{"compound": "MoCu₃S₄", "space_group": "#215", "method": "DFT (PBEsol)", "mean atomic volume [Å³ per atom]": 19.3}
{"compound": "ordered SnS₀.₂Se₁.₈", "space_group": "#156", "method": "rVV10", "mean atomic volume [Å³ per atom]": 26.7}
{"compound": "MnRu₄Sn₃", "space_group": "#139", "method": "DFT (PBEsol)", "mean atomic volume [Å³ per atom]": 15.4}
{"compound": "Cs₂Ca₂PAs", "space_group": "#99", "method": "DFT (r2SCAN)", "mean atomic volume [Å³ per atom]": 36.1}
{"compound": "Ti₅SnGa₂O₂", "space_group": "#38", "method": "DFT (r2SCAN)", "mean atomic volume [Å³ per atom]": 14.9}
{"compound": "rhombohedral perovskite LAO", "method": "LAK", "mean atomic volume [Å³ per atom]": 11.1, "expt.": "volume = 11.05 Å³/atom (diffraction)"}
{"compound": "RhCo6Pt", "space_group": "P-6m2", "method": "PET-OMat-S (machine-learned potential)", "mean atomic volume [Å³ per atom]": 11.9}
{"compound": "Ruddlesden-Popper Ba₄Zr₃S₁₀", "space_group": "#139", "system": "+3% [110] uniaxial strain", "method": "CHGNet 0.3.0 (machine-learned potential)", "mean atomic volume [Å³ per atom]": 27.1}
{"compound": "NbRuGe", "space_group": "#187", "method": "DFT (PBEsol)", "mean atomic volume [Å³ per atom]": 15.1}
{"compound": "ordered Ba₀.₅Ca₀.₅Pb₂", "space_group": "#62", "system": "(010)-plane biaxial strain: +4.5%", "method": "DFT (r2SCAN)", "mean atomic volume [Å³ per atom]": 35.8}
{"compound": "USn", "space_group": "Pm-3m", "method": "DFT (r2SCAN)", "mean atomic volume [Å³ per atom]": 26.7}
{"compound": "Ca₂TeF₂", "space_group": "#164", "method": "MACE-MPA-0 (machine-learned potential)", "mean atomic volume [Å³ per atom]": 21.3}
{"compound": "La₂P", "space_group": "#139", "method": "DFT (PBEsol)", "mean atomic volume [Å³ per atom]": 26.0}
{"compound": "TiZr₂C₂", "space_group": "#71", "method": "hybrid DFT (HSE06)", "mean atomic volume [Å³ per atom]": 14.2}
{"compound": "TiCoCu", "space_group": "I4mm", "system": "at 7.5 GPa", "method": "DFT (r2SCAN)", "mean atomic volume [Å³ per atom]": 12.2}
{"compound": "Al₅As₃Se₃", "space_group": "#25", "system": "pressure: 2 GPa", "method": "hybrid DFT (HSE06)", "mean atomic volume [Å³ per atom]": 23.2}
{"compound": "ZrCo₇", "space_group": "#187", "method": "MACE-MPA-0 (machine-learned potential)", "mean atomic volume [Å³ per atom]": 12.1}
{"compound": "Y₃Co₃Sn", "space_group": "#63", "method": "DFT (PBEsol)", "mean atomic volume [Å³ per atom]": 19.2}
{"compound": "Hf₂FeIr₂CoGa₂", "space_group": "#115", "method": "hybrid DFT (HSE06)", "mean atomic volume [Å³ per atom]": 14.8}
{"compound": "CrPTe₃", "space_group": "#12", "system": "(001)-plane biaxial strain: +1%", "method": "rev-vdW-DF2", "mean atomic volume [Å³ per atom]": 27.2}
{"compound": "bromine (Br)", "space_group": "#64", "system": "pressure: 4 GPa", "method": "SevenNet-0+D3(BJ) (machine-learned potential)", "remark": "doubtful: it relaxed to a cell whose proportions differ from the given one's by over 8%", "mean atomic volume [Å³ per atom]": 26.3, "expt.": "Br (Cmce) at ambient pressure: volume = 32.99 Å³/atom (170 K, diffraction)"}
{"compound": "cubic calcium metasilicate perovskite", "system": "-3% [001] uniaxial strain", "method": "DFT (r2SCAN)", "mean atomic volume [Å³ per atom]": 9.0, "expt.": "unstrained CaSiO3 (P-1): volume = 13.23 Å³/atom (diffraction)"}
{"compound": "In₃PAs₂", "space_group": "#164", "method": "vdW-DF", "mean atomic volume [Å³ per atom]": 24.8}
{"compound": "Cu₈AgAu", "space_group": "#10", "method": "hybrid DFT (HSE06)", "mean atomic volume [Å³ per atom]": 13.4}